DFT results

1. Nb₃ScO₉ (space group C2/c): PBE0 calculated band gap 6.01 eV
2. Ba8In6O17 (space group C2/m): G0W0 with spin-orbit coupling calculated band gap 2.06 eV
3. Ga₃InO₆ (space group P-1): HSE06 calculated band gap 3.76 eV; vs experiment: In0.5Ga1.5O3 (alloy, monoclinic beta-Ga2O3 type (dominant), C2/m): band gap = 4.55 eV (film)
4. CdCa₂S₃ (space group Fdd2): G0W0 with spin-orbit coupling calculated band gap 4.30 eV
5. stannite AZTS: DD-r2SCANH with spin-orbit coupling calculated band gap 1.54 eV
6. TiBa₄N₄ (space group P-1): HSE06 calculated band gap 1.65 eV
7. TaMgNdSrO₆ (space group Pc): HSE06 (remark: 4f levels left out) calculated band gap 5.96 eV
8. Pd₅MnS (space group P4/mmm): HSE06 calculated band gap 0.00 eV
9. ZnCdMg₂S₄ (space group I-42m): HSE06 calculated band gap 3.50 eV
10. GdAsTe (space group Pnma): HSE06 calculated band gap 0.52 eV
11. WAl₂₄Ga₇N₃₂ (space group P1): HSE06 calculated band gap 1.57 eV
12. Ga₉Ni₂Mg₃ (space group Immm): r2SCAN+rVV10 calculated band gap 0.00 eV
13. ZnMg₂S₃ (space group Cc): DD-RSH-CAM with spin-orbit coupling calculated band gap 5.04 eV
14. CaSr₄O₅ (space group R-3m): DD-RSH-CAM with spin-orbit coupling calculated band gap 6.41 eV
15. Cu₂Ba₂S₃ (space group C2/m): HSE06 calculated band gap 1.57 eV
16. HgAg₂GeSeS₃ (space group Cm): HSE06 calculated band gap 1.10 eV
17. Bi₄O₄Se₃ (space group Amm2): HSE06 calculated band gap 1.23 eV
18. TaCd₈Hg₇Se₈S₈ (space group P1): r2SCAN+rVV10 calculated band gap 0.00 eV
19. RbInMo2O8 (space group P-3m1): HSE06 calculated band gap 5.85 eV
20. Zn₄CdTe₅ (space group I-4): HSE06 calculated band gap 2.14 eV
21. 6H-perovskite Ru₂CaBa₃O₉: HSE06 calculated band gap 2.74 eV
22. CaB2C6 (space group Cmcm): HSE06 calculated band gap 1.06 eV
23. scheelite scandium orthovanadate, start: r²SCAN: GW (G₀W₀@r2SCAN) calculated band gap 4.11 eV; vs experiment: ScVO4 (I41/amd): optical gap = 3.49 eV (77 K, lowest band of the luminescence excitation spectrum)
24. Al₂Mg₂S₅ (space group P-3m1): DD-RSH-CAM calculated band gap 3.66 eV
25. Tl₃Co(NO₂)₆ (thallium(I) hexanitrocobaltate(III)) (space group Fm-3): r2SCAN+rVV10 calculated band gap 1.61 eV
26. Ti₄Bi₂NaKO₁₂ (space group Amm2): HSE06 calculated band gap 4.36 eV
27. α-lanthanum metaborate: HSE06 calculated band gap 7.41 eV
28. YPS (space group Pnma): HSE06 calculated band gap 0.86 eV
29. Na₁₆Rb₈Sb₇PSe₃₂ (space group I-42m): HSEsol calculated band gap 2.51 eV
30. BeP₂ (beryllium diphosphide) (space group C2/c): evGW0 calculated band gap 1.88 eV
31. MgCrO₄ (magnesium chromate(VI)) (space group C2/m): TASK calculated band gap 2.90 eV
32. TaSn₃Cd₄Cu₈Te₈Se₈ (space group Imm2): HSE06 calculated band gap 0.28 eV